DFT results

NiTh (Cmcm) by DFT (r2SCAN) => shear modulus 20 GPa, Young's modulus 55 GPa
HfCoLa2O6 (P21/c) by r2SCAN+U+rVV10 => net moment 0.00 μB/atom
Sr16Zr7SbO32 (P-1) by r2SCAN0 => theoretical band gap 1.28 eV
Sn5Ni2 (P-3m1) by DFT (r2SCAN) => net moment 0.00 μB/atom
GdNaGe28Se6S24 (P-1) by DFT (r2SCAN) => volume 23.8 Å³/atom
GeSiTe3 (P-31m) by r2SCAN+rVV10 => net moment 0.00 μB/atom
Ca4GeSeS4 (P21/m) by r2SCAN+rVV10 => mean surface energy of the equilibrium shape 0.46 J/m², share of the equilibrium shape on its main form of face 42 %, flatness of the equilibrium shape 1.74, elongation of the equilibrium shape 1.01, sphericity of the equilibrium shape 0.82, formation energy of a 5 nm particle -1.914 eV per atom
OsBr3 (P63/mcm) by r2SCAN+D3 => binding energy of chains 164 meV/Å, binding energy of chains without the dispersion term 44 meV/Å
1T-TiTe2 (P-3m1) by r2SCAN+D4 => bulk modulus 27 GPa; vs experimental value: bulk modulus 28.6 GPa (1T, CdI2-type trigonal, powder, high-pressure synchrotron XRD)
VPd3 (Pm-3m) by DFT (r2SCAN) => energy of formation -0.27 eV/atom
SnMgCa2Te4 (R-3m) by hybrid DFT (HSE06) => theoretical least direct gap 1.93 eV, theoretical band gap with spin-orbit coupling 1.69 eV
AgSrAs (P63/mmc) by hybrid DFT (HSE06) => theoretical least direct gap 0.36 eV, theoretical band gap with spin-orbit coupling 0.29 eV
Ni3InSnS2 (R-3m), (0001) surface, sites: 2 by the study of adsorption in the RPA (on RPBE's orbitals and structures) => energy of CO on one atom less that at its best other site, in the RPA 0.25 eV
HfSrSiO5 (C2/c) by r2SCAN+U ΔSCF, scaled to measurement => estimated energy of Ce³⁺'s lowest 4f-5d absorption 3.67 eV
(10-11)-oriented Ti8ScLa7Sb8O48 surface (P312) by DFT (r2SCAN) => surface energy 0.95 J/m2
Li2H4TeO6 (P1) by hybrid DFT (HSE06) => theoretical least direct gap 5.24 eV